Simulation summary

Formula, Space group, Case, Method, Remark, Result, measured
Na4MnSiF12, R-3m, -, PBEsol, -, formation energy from the elements -2.78 eV/atom, -
AuIn2Sb2, P-1, -, r2SCAN+D3(BJ), doubtful: it includes the strain energy of another functional's geometry, formation energy from the elements -0.04 eV/atom, -
Mn-Fe-Pt-Ni compound Mn2FePtNi4, #25, "+3% biaxial strain in the (010) plane, other dimensions held", PBEsol, -, average nearest-neighbor distance 2.531 Å; min. Fe–1NN distance 2.504 Å; longest Fe bond length in the first coordination shell 2.664 Å, -
ordered ZnSe0.4Te0.6, #160, -, PBEsol, -, cell volume per atom 25.7 Å³/atom, -
sodium lithium barium nitride (NaLiBa6N2), #187, +1% biaxial strain in the (0001) plane, MACE-MPA-0 (machine-learned potential), -, cell volume per atom 43.9 Å³/atom, -
Fe7PtMnNi5, P4mm, -, PBEsol, doubtful, cell volume per atom 11.2 Å³/atom, -
SiO2, P6422, +2.4% uniaxial strain along [1-100], RPBE, -, calculated energy band gap 5.81 eV, unstrained SiO2 (phase not stated): band gap = 8.8 eV (approximate value)
ordered Cd0.5Zn0.5Se, #26, -, PBE+D3, -, formation energy from the elements -0.59 eV/atom, -
Si, -, -, PBEsol, without LO-TO splitting, highest optical phonon frequency at Γ 509 cm-1, highest zone-centre phonon = 520 cm⁻¹ (Raman scattering)
Bi, C2/m, -, PBE, -, cell volume per atom 34.1 Å³/atom, "Bi (R-3m): volume = 35.07 Å³/atom (78 K, diffraction)"
magnesium cadmium zinc oxide (MgCdZn2O4), #156, "+1.5% biaxial strain in the (0001) plane, other dimensions held", PBEsol, -, average nearest-neighbor distance 2.007 Å; min. Cd–1NN distance 2.156 Å; longest Cd bond length in the first coordination shell 2.239 Å, -
Ta7WC6Si2, #8, -, MACE-MPA-0 (machine-learned potential), -, bulk modulus K 267 GPa, -